WMoO6 (tungsten molybdenum oxide) (space group Cmm2), +1% uniaxial strain along [010] by SevenNet-l3i5 (machine-learned potential) -> strain energy per atom 0.541 meV/atom, tension-positive uniaxial stress 1.208 GPa
cubic perovskite PbTiO3 by hybrid DFT (HSE06) -> calculated lowest direct bandgap 2.713 eV
GeBi2Te4, sheet, +2% biaxial strain in its plane by vdW-DF-cx -> strain energy per atom 6.535 meV/atom, average in-plane stress σ_2D (+ tensile, − compressive) 2.129 N/m
PbHgS2 (lead mercury sulfide) (space group P3m1) by PBE+U -> hole effective mass m_h* harmonically averaged over directions 0.719 mₑ
Ni, spins ferromagnetic by DFT (LDA) -> density of states within about 0.4 eV of the Fermi energy 1.571 states/eV per atom, spin polarization near E_F -70.20 %, maximum spin magnetic moment on a single atom 0.635 Bohr magnetons [experimental value: Ni (Fm-3m): ordered moment = 0.6 μB (for Ni, reduced to saturation at 0 K)]
BaGa2As2 (barium gallium arsenide) (space group P21/c), at 1.5 GPa by DFT (PBE) -> calculated bandgap 1.2 eV
intermetallic WRh3 (space group P63/mmc) by DFT (PBE) (remark: doubtful: it includes the strain energy of another functional's geometry) -> formation energy from the elements -0.3 eV/atom
Na2SnCl6 (sodium tin chloride) (space group Fm-3m) by DFT (PBE) (remark: without LO-TO splitting) -> highest Γ-point phonon frequency 305 cm^-1
InGaO3 (indium gallium oxide) (space group R3c) by PBE0 -> calculated lowest direct bandgap 3.839 eV [experimental value: InGaO3 (β-Ga2O3 type, C2/m): band gap = 3.3 eV (approximate)]
HfZrSe4 (hafnium zirconium selenide), sheet, +0.8% biaxial strain in its plane by DFT (PBEsol) -> mean NN distance 2.670 Å, vertical distance between the top and bottom atoms 3.134 Å, shortest Se–neighbor distance in the first coordination shell 2.664 Å, longest Se–neighbour distance in the first coordination sphere 2.684 Å
Mo3SSe4Te (space group Cm) by DFT (PBE) (remark: doubtful: it includes the strain energy of another functional's geometry) -> formation energy from the elements -0.6 eV/atom
BaPbTi2O6 (barium lead titanium oxide) (space group Pmm2), -1% uniaxial strain along [001] by DFT (PBEsol) -> a 3.936 Å, b lattice parameter 7.859 Å, c lattice constant 4.062 Å, ρ 7.086 g cm⁻³, mean NN distance 2.043 Å, shortest Pb–neighbor distance in the first coordination shell 2.529 Å
KRbAu2O4 (space group Amm2) by DFT (LDA) (remark: doubtful: it relaxed to a cell whose proportions differ from the given one's by over 8%) -> calculated bandgap 1.2 eV
BaLaCo2O6 (barium lanthanum cobalt oxide) (space group P4/mmm), spins ferromagnetic by LDA+U (remark: doubtful) -> net magnetization 0.6 μ_B/atom [experimental value: Ba0.5La0.5CoO3 (P4/mmm): saturation moment per atom = 0.4 μB (5 K, SQUID magnetometry)]
intermetallic Li2TlPb (space group Fm-3m) by DFT (PBE) -> B_0 30 GPa
MnFeNi6 (space group P4/mmm) by PET-OMat-S (machine-learned potential) -> mean atomic volume 11 Å^3/atom
NaCl-type SnSe by DFT (r2SCAN) (remark: doubtful) -> isotropic shear modulus μ (Hill approximation) 32.33 GPa, Hill-averaged Young's modulus 80.85 GPa, elastic tensor component C44 20.04 GPa, Voigt-Reuss-Hill Poisson ratio ν_VRH 0.250, longitudinal sound speed in the polycrystalline material 4.011 km/s, polycrystalline transverse sound velocity 2.315 km/s [experimental value: SnSe (Pnma): transverse speed of sound = 1250 m/s, or 1.25 km/s (ultrasonic pulse echo); SnSe (α, Pnma): shear modulus = 16 GPa, Young's modulus = 39 GPa, Poisson's ratio = 0.22, longitudinal speed of sound = 2717 m/s]
Ge2SiN4 (space group Cc), -1% uniaxial strain along [010] by hybrid DFT (HSE06) -> calculated lowest direct bandgap 4.401 eV
Hf2TiSe6 (hafnium titanium selenide) (space group P-3m1), +2.4% biaxial strain in the (11-20) plane, other dimensions held by r2SCAN+D3(BJ) (remark: doubtful: so small a gap may close between the k-points) -> calculated bandgap 0.1 eV
YGa3N4 (yttrium gallium nitride) (space group C2/m) by DFT (PBE) -> ρ 6.426 g cm⁻³, mean NN distance 2.100 Å, a 10.34 Å, b lattice parameter 3.143 Å, c lattice constant 5.683 Å, conventional-cell β 97.88 deg
KCuMnN2 (potassium copper manganese nitride) (space group P-4m2) by SevenNet-0 (machine-learned potential) -> B_0 65 GPa
intermetallic AuAg9In2 (space group Cmmm), -1.6% uniaxial strain along [100] by DFT (r2SCAN) -> mean atomic volume 18 Å^3/atom
rutile MgF2 (space group P42/mnm), -3% uniaxial strain along [100] by PBE+D3 -> calculated lowest direct bandgap 6.997 eV [experimental value: unstrained MgF2 (P42/mnm): optical gap = 11.8 eV (single crystal, approximate one-photon absorption edge)]
Hg5S3Se2 (space group R3m) by r2SCAN+SOC (remark: doubtful: it includes the strain energy of another functional's geometry) -> formation energy from the elements -0.2 eV/atom